Simulation summary

At the r2SCAN level, rock salt barium sulphide (Fm-3m, No. 225) (at 1 GPa) shows a lattice constant a of 6.376 Å, a density of 4.340 g/cm³, a mean distance to the nearest neighbour of 3.188 Å, a shortest distance from Ba to its first shell of neighbours of 3.188 Å, a longest distance from Ba to its first shell of neighbours of 3.188 Å and a change in volume of -2.093 %. Experimentally, BaS (Fm-3m) at ambient pressure has a density of 4.25 g/cm³ (given as specific gravity). Experimentally, BaS (rocksalt, Fm-3m) at ambient pressure has a = 6.37 Å (298 K).
According to SevenNet-0 (machine-learned potential), titania (TiO2) (Pnma, No. 62) has an energy relative to the C2/m structure of 19.85 meV/atom.
According to PET-OMAD-S (machine-learned potential), scheelite strontium tungsten oxide (I4_1/a, No. 88) (at 2 GPa) has a lowest optical phonon at the zone centre (negative if imaginary) of 62.10 cm⁻¹.
At the LDA level, Sb2ScAlO6 (Pmm2, No. 25) shows a formation energy of -2.5 eV per atom.
At the LDA level, tantalum monocarbide (TaC) (P6_3/mmc, No. 194) shows a volume of 13 Å³ per atom. As measured, TaC (Fm-3m) has a volume of 11.04 Å³/atom (diffraction).
According to PBEsol, GeSi2 (Imm2, No. 44) has a lattice constant a of 3.897 Å, a lattice constant b of 11.67 Å, a lattice constant c of 5.497 Å, a density of 3.422 g/cm³, a mean distance to the nearest neighbour of 2.367 Å and a shortest distance from Si to its first shell of neighbours of 2.351 Å.
According to r2SCAN, Fe3Co3Ni2 (Pmmm) has a magnetic moment of 1.9 μB per atom.
According to PBE, HfTi2NiSi4 (Pm) (remark: doubtful: it includes the strain energy of another functional's geometry) has a formation energy of -0.5 eV per atom.
At the PBEsol level, TiTaN2 (titanium tantalum nitride) (P-3m1, No. 164) (at 15 GPa) shows a calculated band gap of 0.0 eV.
According to PBEsol, iron palladium (FePd) (R-3m, No. 166) has a density of states within about 0.2 eV of the Fermi level of 0.938 states/eV per atom, a mean Fermi velocity of 3.642 10⁵ m/s, a spin polarisation near the Fermi level of -68.91 % and a largest spin moment on one atom of 2.966 μB. As measured, FePd (CuAu (L1_0) type, ordered, P4/mmm) has an ordered moment of 2.9 μB (for Fe, extrapolated to 0 K, neutron diffraction and magnetization).
At the PBE+D3 level, ordered Cd0.5Zn0.5Te (R3m, No. 160) (under biaxial strain of -1.2% in the (0001) plane) shows a hole mass (harmonic mean over directions) of 0.157 m_e, an energy relative to the unstrained cell of 2.434 meV/atom and a mean in-plane stress, positive in tension of -1.026 GPa.
According to PBE0, cubic perovskite strontium titanium oxide (under biaxial strain of +0.8% in the (001) plane) has a calculated band gap of 4.0 eV. In the lab, unstrained SrTiO3 (Pm-3m) shows a band gap of 3.2 eV (bulk).
At the PBE level, In4GaAl3N8 (Cm) (+1% biaxial strain in the (001) plane, other dimensions held) shows a mean distance to the nearest neighbour of 1.998 Å, a shortest distance from Ga to its first shell of neighbours of 1.991 Å and a longest distance from Ga to its first shell of neighbours of 2.126 Å.
According to MACE-MPA-0 (machine-learned potential), ordered BaHg0.5Zn0.5O2 (P4/mmm, No. 123) (under biaxial strain of -1% in the (001) plane) has a volume of 19 Å³ per atom.
At the PBE level, Sc4YN5 (scandium yttrium nitride) (R-3m, No. 166) (remark: doubtful: it includes the strain energy of another functional's geometry) shows a formation energy of -1.9 eV per atom.
According to PBE, NbHf3O8 (niobium hafnium oxide) (P2/m, No. 10) (+1% uniaxial deformation along [010]) has a volume of 13 Å³ per atom.
According to PBEsol, TiHfCN (P4/mmm, No. 123) has a density of states within about 0.2 eV of the Fermi level of 0.299 states/eV per atom, a mean Fermi velocity of 6.612 10⁵ m/s, a shear modulus (Hill average) of 203.0 GPa, a Young's modulus (Hill average) of 487.0 GPa, an elastic constant C11 of 506.8 GPa and an elastic constant C12 of 162.0 GPa.
According to PBE, MnNi3 (Pmmm) has a formation energy of 0.0 eV per atom.
At the LDA level, MoSSe (P-6m2) (+1% biaxial strain in the (0001) plane) shows an electron effective mass of 0.58 electron masses.
According to LDA, Sc2YN3 (scandium yttrium nitride) (P-3m1, No. 164) (under biaxial strain of +0.5% in the (0001) plane) has a density of states within about 0.2 eV of the Fermi level of 0.030 states/eV per atom.
According to LAK, ZrNbSi4 (zirconium niobium silicide) (Amm2, No. 38) (remark: doubtful: it includes the strain energy of another functional's geometry) has a formation energy of -0.4 eV per atom.
At the PBE+D3(BJ) level, ordered Mo0.25W0.75S1.5Se0.5 (Cm, No. 8) shows a formation energy of -0.9 eV per atom.
At the PBE+D3(BJ) level, CuI (P4/nmm) (-2% uniaxial strain along [110]) shows a mean transverse strain of 1.064 %.
According to PET-OMat-S+D3(BJ) (machine-learned potential), zinc silicon nitride (ZnSiN2) (R3m, No. 160) (under biaxial strain of -1.2% in the (0001) plane) has an energy relative to the unstrained cell of 3.868 meV/atom and a mean in-plane stress, positive in tension of -4.910 GPa.